{"compound": "AgCoO2 (silver cobalt oxide)", "space_group": "#166", "system": "(11-20) slab, 4.3 Å film", "method": "DFT (PBEsol)", "WF [eV]": 4.63}
{"compound": "CuCo2S4 (copper cobalt sulfide)", "space_group": "#141", "system": "point defect Cu_S (q = 0), 28-atom cell, from the pure elements", "method": "DFT (PBE)", "formation enthalpy [eV]": 1.91}
{"compound": "NbTaTi2Si4", "space_group": "Pmmm", "system": "neutral Ti vacancy (next to 8 Si and 4 Ta), 32-atom cell, from the pure elements", "method": "DFT (r2SCAN)", "formation enthalpy [eV]": 2.23}
{"compound": "rhombohedral GeSe", "space_group": "R3m", "system": "(11-20) surface, 9.8 Å film", "method": "DFT (PBEsol)", "E_surf [J/m²]": 0.40}
{"compound": "VSiC2", "space_group": "P3m1", "method": "DFT (PBE)", "density of states N(E) averaged over approximately EF ± 0.4 eV [states/eV per atom]": 0.518, "spin polarization around the Fermi energy [%]": 13.59, "maximum site-projected spin moment [μB]": 0.510}
{"compound": "SnSi2Ge3(11-20) surface", "space_group": "#156", "system": "4.1 Å film, hydrogen-capped", "method": "DFT-LDA", "IP [eV]": 4.87}
{"compound": "InAl4P3As2", "space_group": "R3m", "method": "PET-OMat-S (machine-learned potential)", "K0 [GPa]": 71}
{"compound": "Hf3S4Se2", "space_group": "#156", "system": "point defect V_Se (q = 0) (site 1 of 2), 36-atom cell", "method": "optB88-vdW", "remark": "doubtful: the moment doesn't fit the electron count, so bands are partly filled on this k-mesh", "net spin magnetic moment per cell [μB]": 0.737, "maximum site-projected spin moment [μB]": 0.092}
{"compound": "Re2SbS2", "space_group": "#11", "method": "DFT (PBE)", "density of states N(E) averaged over approximately EF ± 0.4 eV [states/eV per atom]": 0.504}
{"compound": "LaI (lanthanum monoiodide)", "space_group": "#194", "system": "(11-20) slab, 4.0 Å film", "method": "DFT (PBE)", "remark": "doubtful: the cell's symmetry or starting geometry may have kept it from a lower structure", "E_surf [J/m²]": 0.59}
{"compound": "InSb (indium antimonide)", "system": "point defect Sn_Sb, 1 in 16", "method": "PET-OMAD-S (machine-learned potential)", "substitution energy E_sub [eV]": 0.69}
{"compound": "α-SnS", "space_group": "Pnma", "system": "(010) surface, 6.0 Å film", "method": "DFT (PBE)", "E_surf [J/m²]": 0.38}
{"compound": "K2NiF4-type Sr2MoO4", "method": "hybrid DFT (HSE06)", "calculated bandgap [eV]": 0.00, "experiment": "band gap 0 eV (a metal, no gap)"}
{"compound": "spinel MgGa2O4", "space_group": "Fd-3m", "system": "neutral Mg-on-Ga antisite, 28-atom cell, from the pure elements", "method": "MACE-MPA-0 (machine-learned potential)", "formation enthalpy [eV]": -0.43}
{"compound": "NiCu2(001) surface", "space_group": "#139", "system": "15.8 Å film", "method": "PW91", "remark": "doubtful", "density of states N(E) averaged over approximately EF ± 0.2 eV [states/eV per atom]": 0.712}
{"compound": "cubic perovskite SrNbO3", "space_group": "Pm-3m", "method": "DFT (PBEsol)", "density of states N(E) averaged over approximately EF ± 0.4 eV [states/eV per atom]": 0.237}
{"compound": "LiAlO2 (lithium aluminum oxide)", "space_group": "#92", "system": "(001) slab, 4.7 Å film", "method": "WC", "IP [eV]": 6.10}
{"compound": "TaNbC(11-20) surface", "space_group": "#156", "system": "7.8 Å film", "method": "DFT (r2SCAN)", "avg. NN distance rNN [Å]": 2.119, "film thickness (nucleus to nucleus) [Å]": 6.132, "shortest nearest-neighbor distance [Å]": 2.084}
{"compound": "ordered In0.8Ga0.2As", "space_group": "#160", "system": "point defect Te_As (site 3 of 5), 1 in 20", "method": "PET-OMat-S (machine-learned potential)", "substitution energy E_sub [eV]": -0.20}
{"compound": "MoS2 (molybdenum disulphide)", "system": "2D sheet", "method": "MS2", "remark": "doubtful: it includes the strain energy of another functional's geometry", "formation energy from the elements [eV/atom]": -0.89}
{"compound": "ordered Sn0.6Si0.35Ge0.05", "space_group": "#6", "method": "PET-OMat-S (machine-learned potential)", "atomic volume [Å³ per atom]": 29.8}
{"compound": "In4Te2SeS", "space_group": "#156", "system": "point defect V_In (q = 0) (site 1 of 4), 32-atom cell, from the pure elements", "method": "DFT-LDA", "remark": "doubtful: it includes the strain energy of another functional's geometry", "formation enthalpy [eV]": 2.63}
{"compound": "Ge2SiC", "space_group": "P-4m2", "system": "neutral Ge-on-Si antisite, 32-atom cell, from the pure elements", "method": "DFT (r2SCAN)", "formation enthalpy [eV]": 0.13}
{"compound": "Si3Ge2Sn(100) surface", "space_group": "#44", "system": "6.0 Å film, hydrogen-capped", "method": "DFT-LDA", "remark": "doubtful: it includes the strain energy of another functional's geometry", "surface energy referenced to the bulk and molecular H2 [J/m²]": 0.117}